Calculated properties

Calculations on CaTa4O11 (P6322) (on the r2SCAN structure) with GLLB-SC yield a theoretical energy gap of 6.08 eV. Experimentally, CaTa4O11 (P6322) has a band gap of 4.5 eV (optical transmission). With HSE06+D3, we obtain for Co3Sn2S2 (R-3m) a Debye characteristic temperature of 389 K. With r²SCAN+rVV10, we obtain for CoPS3 (cobalt phosphorus trisulfide) (C2/m) an energy required to separate the solid into free neutral atoms of 3.93 eV atom⁻¹. Calculations on Sr2InNbO6 (P21/c) with B3LYP yield a formation energy from the elements of -2.85 eV atom⁻¹. Calculations on ferroelectric LiTaO3 (R3c) (on the r2SCAN structure) with G0W0@HSE06 yield a theoretical energy gap of 6.27 eV. When it is measured, the band gap is 4.7 eV. With HSE06, corrected for spin-orbit coupling, we obtain for filled skutterudite CeRu4Sb12 a formation energy from the elements of -0.49 eV atom⁻¹. With B3LYP, we obtain for Nd3Te4 (I-43d) an atomic volume of 38.6 A^3/atom. Experimentally, Nd3Te4 (I-43d) has a volume of 29.95 Å³/atom (diffraction). Calculations on 1T-zirconium diselenide (P-3m1) with PBE0 yield a formation energy from the elements of -1.57 eV atom⁻¹. Calculations on δ-molybdenum mononitride (P63mc) with PBE0 yield a lattice parameter a of 5.695 angstrom and a c-axis length of 5.602 angstrom. Experiment gives it a = 5.725, c = 5.608 Å (hexagonal, superstructure cell with doubled axes). With MS2, we obtain for c-boron nitride a polycrystalline shear modulus G of 409 GPa, an E_iso of 913 GPa, a Poisson's ratio of a randomly oriented polycrystal of 0.117, a second-order elastic constant C11 of 832 GPa, a second-order elastic constant C12 of 180 GPa and a second-order elastic constant C13 of 180 GPa. Experiment gives it a shear modulus of 405 GPa (cubic, polycrystal, 298 K, binderless sintered, grain size 2-12 um), a Young's modulus of 900 GPa (cubic, polycrystal, sintered), a Poisson's ratio of 0.12 (cubic, polycrystal, 298 K), a C11 of 820 GPa (cubic, 298 K) and a C12 of 190 GPa (cubic (c-BN)). With optB88-vdW, we obtain for LiGdF4 (I41/a) a second-order elastic constant C33 of 154 GPa, a second-order elastic constant C44 of 36.5 GPa and a second-order elastic constant C66 of 24.4 GPa. Calculations on zhangpeishanite (barium fluoride chloride) with r²SCAN+D3 yield a second-order elastic constant C33 of 68.4 GPa, a second-order elastic constant C44 of 21.8 GPa and a second-order elastic constant C66 of 26.0 GPa. Experiment gives BaClF (P4/nmm) a C33 of 65.6 GPa (sound velocities), a C44 of 20.4 GPa (sound velocities) and a C66 of 23.8 GPa (sound velocities). Calculations on dolomite calcium magnesium carbonate with r²SCANh, Reuss's bound, as under hydrostatic pressure yield an incompressibility of 96 GPa. In experiments on it, the bulk modulus is 94.8 GPa (Voigt-Reuss-Hill average of ultrasonic constants). Calculations on lacunar spinel GaV4S8 (F-43m) with PBE0 yield an atomic volume of 18.6 A^3/atom. In experiments on it, the volume is 17.34 Å³/atom (diffraction). Calculations on hexagonal Mn5Si3 (P63/mcm) with r²SCAN+D4 yield a lattice parameter a of 6.937 angstrom and a c-axis length of 4.804 angstrom. Experiment gives it a = 6.91, c = 4.814 Å (Mn5Si3 type). Calculations on cubic gallium(III) phosphide with r²SCAN, harmonic yield a highest Γ-point phonon frequency including LO-TO splitting of 397 cm⁻¹ and a zone-center transverse-optic mode frequency ωTO of 360 cm⁻¹. Experiment gives it a zone-centre LO phonon of 402 cm⁻¹ (zincblende, 298 K) and a zone-centre TO phonon of 367 cm⁻¹ (300 K). With r²SCAN, we obtain for cubic cesium calcium chloride an atomic volume of 31.6 A^3/atom. Calculations on Ba2In2Se5 (Pbca) with optB88-vdW yield a lattice parameter a of 12.341 angstrom, a lattice constant b of 13.744 angstrom and a c-axis length of 13.276 angstrom. Measurements on it find a = 12.225, b = 13.657, c = 13.182 Å (diffraction, on the paper's own axes). Calculations on Ba3MgTa2O9 (P-3m1) with revPBE yield a low-frequency dielectric constant of 40.3. As measured, Ba3MgTa2O9 (P-3m1) has a static permittivity of 24 (ceramic, sintered at 1640 C). Calculations on sulvanite copper niobium selenide with GGA-PBE yield an atomic volume of 23.5 A^3/atom. Calculations on pyrite-type ruthenium oxide with PBE0 yield a lattice parameter a of 4.849 angstrom. Experimentally, RuO2 (Pa-3) has a = 4.859 Å (time-of-flight neutron powder diffraction). With GGA-PBEsol, we obtain for hcp technetium (P63/mmc) a speed of sound for longitudinal waves of 6.73 km/s, a transverse speed of sound of 3.58 km/s and a Debye characteristic temperature of 494 K. Experimentally, it has a longitudinal speed of sound of 6220 m/s (hcp, polycrystal, 298 K), a transverse speed of sound of 3270 m/s (hcp, polycrystal, 298 K) and a Debye temperature of 411 K (A3). With OFR2, we obtain for rock-salt HfC (Fm-3m) a lattice parameter a of 4.632 angstrom. In experiments on it, a = 4.643 Å (NaCl type). Calculations on lorandite (TlAsS2) (r2SCAN+rVV10 optimized structure) with r²SCANh yield a theoretical lowest direct bandgap of 2.45 eV. Experimentally, it has a band gap of 2.25 eV (lorandite, single crystal, polarized optical spectroscopy). Calculations on HgCl2 (mercury dichloride) (Pnma) with HSEsol yield an atomic volume of 27.6 A^3/atom. Experiment gives it a volume of 27.37 Å³/atom (diffraction). With BLYP, we obtain for half-Heusler HfCoSb (F-43m) a second-order elastic constant C33 of 234 GPa, a second-order elastic constant C44 of 63.0 GPa and a second-order elastic constant C66 of 63.0 GPa. With PBE0, we obtain for EuWO4 (I41/a) an electronic part of the relative permittivity (εel) of 3.68. In experiments on it, the electronic permittivity is 3.24 (scheelite type). With BEEF-vdW, we obtain for Zr5Pb3 (P63/mcm) an atomic volume of 24.0 A^3/atom. Experimentally, it has a volume of 23.04 Å³/atom (diffraction). Calculations on CsCl-type thallous iodide with optB88-vdW (remark: without LO-TO splitting) yield a highest Γ-point phonon frequency of 33 cm⁻¹. Experiment gives it a zone-centre TO phonon of 52 cm⁻¹ (CsCl type). Calculations on ceria (cerium(IV) oxide) (Fm-3m) with revPBE yield an atomic volume of 13.8 A^3/atom. In experiments on CeO2 (Fm-3m), the volume is 13.18 Å³/atom (298 K, diffraction). With GLLB-SC, we obtain for CsPbI2Br (Pnma) (r2SCAN+rVV10 optimized structure) a theoretical lowest direct bandgap of 3.04 eV. With HSE, we obtain for Re3B (Cmcm) a lattice parameter a of 2.885 angstrom, a lattice constant b of 9.315 angstrom and a c-axis length of 7.252 angstrom. In the lab, Re3B (Cmcm) shows a = 2.89, b = 9.313, c = 7.258 Å (diffraction, on the paper's own axes).